Calculated properties

According to DFT-r2SCAN, AlWO4 (Pmmm) has a volume per atom of 10.2 Å³ per atom. Experimentally, AlWO4 (C2/m) has a volume of 9.78 Å³/atom (diffraction). According to DFT-PBEsol, Mo (under uniaxial strain of -2.4% in the [001] direction) has a volume per atom of 15.1 Å³ per atom. In experiments on unstrained Mo (Im-3m), the volume is 15.58 Å³/atom (diffraction). According to MACE-MPA-0 (machine-learned potential), CdNaCl3 (R-3) has a volume per atom of 25.9 Å³ per atom. According to DFT-PBEsol, InGa4P3Sb2 (Imm2) (+1.6% uniaxial strain along [001]) has a volume per atom of 24.4 Å³ per atom. According to PET-OMAD-S (machine-learned potential), TlHgKCl6 (P312) has a volume per atom of 30.2 Å³ per atom. At the DFT-r2SCAN level, Sc2GeO5 (C2/c) (under uniaxial strain of +1% in the [010] direction) shows a volume per atom of 12.7 Å³ per atom. When unstrained Sc2GeO5 (C2/c) is measured, the volume is 12.69 Å³/atom (diffraction). At the DFT-PBEsol level, VTi4Ge3 (I4/mcm) (under uniaxial strain of -1.2% in the [110] direction) shows a volume per atom of 14.9 Å³ per atom. According to PET-OMat-S (machine-learned potential), Ti8Mn3Ag (P4/mmm) has a volume per atom of 15.3 Å³ per atom. At the B3PW91 level, zinc-blende SrO (F-43m) shows a volume per atom of 22.0 Å³ per atom. In experiments on SrO (Fm-3m), the volume is 17.01 Å³/atom (diffraction). At the DFT-HSE06 level, pyrite-type GeN2 shows a volume per atom of 8.4 Å³ per atom. At the DFT-PBEsol level, CuCoTi4 (P4/mmm) ((110) biaxial strain, ε = -1%) shows a volume per atom of 14.2 Å³ per atom. At the SG4 level, pseudobrookite Ti2MgO5 shows a volume per atom of 11.3 Å³ per atom. Experimentally, it has a volume of 11.37 Å³/atom (diffraction). At the DFT-PBEsol level, Al2Ti4CN (P-31m) shows a volume per atom of 13.3 Å³ per atom. According to DFT-PBEsol, Ga4Ni5Mn (P4/mmm) has a volume per atom of 11.9 Å³ per atom. At the DFT-PBEsol level, AgRbF6 (R-3m) shows a volume per atom of 16.3 Å³ per atom. At the SevenNet-l3i5 (machine-learned potential) level, Ca2SrBaTe8 (P422) shows a volume per atom of 34.5 Å³ per atom. At the DFT-r2SCAN level, Cr2Ti3C2N3 (I4mm) (under 4 GPa pressure) (remark: doubtful) shows a volume per atom of 9.4 Å³ per atom. According to SCAN0, SnCdNa2SSe3 (Cm) has a volume per atom of 29.0 Å³ per atom. At the DFT-r2SCAN level, Ir6ZnAl5 (Cmmm) shows a volume per atom of 13.4 Å³ per atom. At the DFT-PBEsol level, Ga2Ir2Fe2TiZr (I-4) shows a volume per atom of 13.9 Å³ per atom. At the DFT-PBEsol level, AlSr2NbO6 (I4/mmm) (P4/mmm order with 100% unlike pairs) shows a volume per atom of 11.7 Å³ per atom. At the DFT-HSE06 level, ScTe (P6_3/mmc) shows a volume per atom of 25.0 Å³ per atom. When it is measured, the volume is 24.71 Å³/atom (293 K, diffraction). According to DFT-r2SCAN, SnCd2Ag4GeS8 (Pm) (under 3 GPa pressure) has a volume per atom of 22.7 Å³ per atom. According to PET-OMat-S (machine-learned potential), Cu2ZnSnSeTe3 (Ama2) has a volume per atom of 28.0 Å³ per atom.